{"formula": "As4TeSe5", "sg": "P21", "case": "interstitial H", "xc": "the study of a defect (r²SCAN+rVV10, against HSE06's band edges)", "defect formation enthalpy at mid-gap EF under the growth conditions most favourable to the defect [eV]": 1.54}
{"formula": "PtTeSe", "sg": "C2/m", "xc": "r²SCAN+rVV10", "theoretical density [g/cm3]": 9.74, "energy relative to competing phases [meV/atom]": 11, "cohesive energy per atom [eV/atom]": 4.20, "DOS(EF) [per eV per atom]": 0.29}
{"formula": "Si in +1.8% strained Ge(001) in the presence of Bi (Δμ = −0.08 eV)", "xc": "Our DFT code (r²SCAN)", "surface formation energy [J m-2]": 0.384, "critical Δμ for surface clearing [eV]": -0.764, "surface stress (mean) [N/m]": -0.191, "distance to the nearest phase transition [eV]": 0.68, "E_seg [eV]": 0.0875}
{"formula": "indium tin iodide In3SnI5", "sg": "P-3m1", "xc": "r²SCAN+rVV10", "theoretical density [g/cm3]": 4.90, "energy relative to competing phases [meV/atom]": 94, "cohesive energy per atom [eV/atom]": 2.50}
{"formula": "LaBi2", "sg": "I4/mmm", "xc": "r²SCAN+rVV10", "net spin moment [μB per atom]": 0.00}
{"formula": "Lu2Ni2I", "sg": "P63/mmc", "xc": "r²SCAN+rVV10", "ΔEf [eV/atom]": -0.67}
{"formula": "lanthanum copper sulfide LaCuS2", "sg": "P21/c", "case": "interstitial H", "xc": "the study of a defect in HSE06 (on r²SCAN's structures)", "HSE06 donor ionization energy [eV]": 0.97, "EA − E_VBM of the defect (HSE06) [eV]": 1.23, "HSE06 energy separation between the deepest defect level and the nearest band edge [eV]": 0.97}
{"formula": "NpBi", "sg": "Fm-3m", "xc": "DFT (r2SCAN)", "theoretical density [g/cm3]": 10.82, "energy relative to competing phases [meV/atom]": -64, "cohesive energy per atom [eV/atom]": 4.02, "DOS(EF) [per eV per atom]": 0.15}
{"formula": "gamma-germanium selenide", "sg": "P63mc", "xc": "r²SCAN+rVV10", "barrier height for layer gliding [meV/Å²]": 1.43}
{"formula": "Au2Bi intermetallic", "sg": "Fd-3m", "xc": "DFT (PBE)", "ΔEf [eV/atom]": -0.06}
{"formula": "barium magnesium fluoride BaMg2F6", "sg": "C2/m", "xc": "DFT (r2SCAN)", "net spin moment [μB per atom]": 0.00}
{"formula": "theta-CuGa2", "sg": "P4/mmm", "measured": "volume 15.59 Å³/atom (diffraction)", "xc": "DFT (r2SCAN)", "V/N [Å³/atom]": 15.2}
{"formula": "Cd-doped (10^16.6 cm⁻³) InSe alloyed with 20% GaSe and grown at 500 °C with an anion share of 1", "xc": "VASP (PBEsol with hybrid band edges)", "log10 hole carrier concentration (cm-3)": 15.67, "dopant chemical potential relative to saturation [eV]": -0.0567}
{"formula": "AcPtP", "sg": "P-6m2", "xc": "DFT (r2SCAN)", "V/N [Å³/atom]": 22.8}
{"formula": "(0001)-oriented antimony trisulfide surface", "sg": "P-3m1", "xc": "DFT (PBE)", "VBM depth below vacuum [eV]": 5.92}
{"formula": "BAs with Be impurities at 10^19.7 cm⁻³, grown at 850 °C under conditions corresponding to 0.6 on a scale from anion-poor (0) to anion-rich (1)", "xc": "Our DFT code (r²SCAN)", "remark": "in holes, at the solubility limit", "base-10 logarithm of the doping limit per cm³": 19.41}